First-principles data

* β-Co: PBEsol volume per atom 10.4 Å3/atom [experiment: volume = 11.13 Å³/atom (291 K, diffraction)]
* VCrS4 in P-6m2, no. 187: rVV10 volume per atom 17.3 Å3/atom
* zinc-blende SnC in F-43m: PBEsol volume per atom 15.9 Å3/atom
* delta-AuSn in P6_3/mmc, no. 194, at a pressure of 4 GPa: MACE-MPA-0 (machine-learned potential) volume per atom 22.8 Å3/atom [experiment: AuSn (P63/mmc) at ambient pressure: volume = 22.35 Å³/atom (diffraction)]